Task: estimate the r2SCAN meta-GGA result for La2ZnSb4 (space group P-4m2).
Answer: energy of formation -0.94 eV per atom

Task: estimate the DFT (PBEsol) result for Al7C3N3 (space group P6_3mc, no. 186).
Answer: energy of formation -0.63 eV per atom

Task: estimate the r2SCAN meta-GGA result for the (100) surface of CdZn2Te3 (space group Imm2).
Answer: surface energy 0.30 J/m²

Q: What does r2SCAN meta-GGA give for the (21-30) surface of D019 Fe3Ga (space group P63/mmc)?
A: The surface energy is 1.96 J/m².

Q: What does r²SCAN+rVV10 give for BeZn4S5 (space group I-4, no. 82)?
A: The volume is 18.2 Å³ per atom.

Task: estimate the r²SCAN+rVV10 result for the (102) facet of ZnCdAg2 (space group P4/mmm, no. 123).
Answer: surface energy 1.14 J/m²

Task: estimate the r2SCAN meta-GGA result for VAl24B7N32 (space group P1, no. 1).
Answer: energy of formation -1.35 eV per atom

Q: What does HSE06 hybrid DFT give for Bi2Mo3O12 (space group P21/c)?
A: The theoretical band gap is 3.99 eV.
When it is measured, the band gap is 2.88 eV.

Q: What does HSE06 hybrid DFT give for Sc23Al40AsO96 (space group C222)?
A: The theoretical band gap is 5.02 eV.

Q: What does r2SCAN meta-GGA give for Bi2ZnBa (space group I4/mmm, no. 139)?
A: The elongation of the equilibrium shape is 1.03, the flatness of the equilibrium shape is 1, the share of the equilibrium shape on its main form of face is 47 %, the mean surface energy of the equilibrium shape is 0.43 J/m², the formation energy of a 5 nm particle is -0.501 eV per atom and the sphericity of the equilibrium shape is 0.94.

Task: estimate the HSE06 hybrid DFT result for MoO5S (space group P-1, no. 2).
Answer: theoretical least direct gap 2.23 eV, theoretical band gap with spin-orbit coupling 2.12 eV, density 3.86 g/cm³ and energy above competing phases 9 meV/atom

Task: estimate the r2SCAN meta-GGA result for SrO3 (space group Aea2, no. 41).
Answer: volume 14.2 Å³ per atom

Q: What does an optimally tuned hybrid (PBE-based) give for PbCu2SiS4 (space group P3221)?
A: The tuned share of exact exchange at short range is 26.6 % and the spread of the Wannier function that it's tuned on is 0.75 Å².

Q: What does r2SCAN meta-GGA give for InCo16Si15 (space group Fm-3m, no. 225)?
A: The net moment is 0.45 μB per atom.

Task: estimate the r2SCAN meta-GGA result for N at an interstitial site (N_i) in Zr2PbO2 (space group I4/mmm, no. 139).
Answer: volume that one added N atom takes up 10.4 Å³ and change of the cell's net moment with one N atom added 0.00 μB

Task: estimate the HSE06 hybrid DFT result for Bi3SmO4Cl4 (space group P4mm, no. 99) (remark: 4f levels left out).
Answer: theoretical least direct gap 4.20 eV and theoretical band gap with spin-orbit coupling 3.34 eV

Task: estimate the HSEsol result for RhKRb2Cl6 (space group P-3m1, no. 164).
Answer: net moment 0.00 μB per atom

Q: What does r²SCAN+U, scaled to measurement give for Zn2CdS3 (space group Cmc2_1, no. 36) (ion: Mn2+, site: Zn)?
A: The energy of Mn²⁺'s emission from r2SCAN+U is 2.223 eV.

Q: What does r²SCAN+rVV10 give for the (112) facet of SnIn2ZnSb4 (space group I-42m, no. 121) (remark: may be polar)?
A: The surface energy is 0.70 J/m².

Q: What does r2SCAN meta-GGA give for the (001) facet of Zn2Si2SbAs3 (space group C2, no. 5)?
A: The ionization potential is 4.83 eV.

Task: estimate the r²SCAN+rVV10 result for InAsSe (space group C2/m, no. 12).
Answer: bulk modulus 31 GPa

Task: estimate the r2SCAN meta-GGA result for BiErO3 (space group Ibca, no. 73).
Answer: energy of formation -2.55 eV per atom

Task: estimate the r2SCAN meta-GGA result for Ni at an interstitial site (Ni_i) in Sn4Pd3 (space group C2/m, no. 12).
Answer: binding energy of one added Ni atom 0.19 eV, volume that one added Ni atom takes up 5.5 Å³ and change of the cell's net moment with one Ni atom added 0.00 μB

Q: What does r2SCAN meta-GGA give for a neutral O vacancy in Hf3ZrO8 (space group P-1)?
A: The change of the net moment by a vacancy is 0.00 μB.

Q: What does r2SCAN meta-GGA give for Au7PS6 (space group P213)?
A: The electrons' distance to the next band at their edge is 0.20 eV, the holes' least distance to the next band, among the states near their edge is 0.00 eV, the hole mass in the lightest direction is 6.55 mₑ, the hole mass in the heaviest direction is 6.55 mₑ, the distance from the holes' edge to the other spin's is 0.00 eV and the holes' distance to the next band at their edge is 0.03 eV.

Q: What does r2SCAN meta-GGA give for V4As3 (space group C2/m)?
A: The volume is 15.5 Å³ per atom.
In experiments on it, the volume is 15.09 Å³/atom (diffraction).

Task: estimate the r2SCAN meta-GGA result for Ta2TiO6 (space group P-1, no. 2).
Answer: density 8.21 g/cm³ and cohesive energy 7.22 eV/atom

Task: estimate the r2SCAN meta-GGA result for the (101) facet of Al8Fe4Dy (space group I4/mmm, no. 139).
Answer: surface energy 1.86 J/m²

Q: What does r2SCAN meta-GGA give for Zr13Ni26Si26C (space group I4/m) (no spin)?
A: The volume is 13.5 Å³ per atom.

Task: estimate the the study of adsorption in HSE06 (starting from r²SCAN's structures) result for the (001) facet of Ti2HfN (space group C2/m, no. 12).
Answer: adsorption energy of H by HSE06 -1.56 eV, adsorption energy of N by HSE06 -3.31 eV and adsorption energy of H less that of N by HSE06 1.755 eV

Q: What does HSE06 hybrid DFT give for MgGaO4B (space group Pnma, no. 62)?
A: The theoretical least direct gap is 5.32 eV, the theoretical band gap with spin-orbit coupling is 5.30 eV, the density is 4.26 g/cm³ and the energy above competing phases is 8 meV/atom.

Q: What does r2SCAN meta-GGA give for BiCdAu2 (space group P4/mmm, no. 123)?
A: The net moment is 0.00 μB per atom.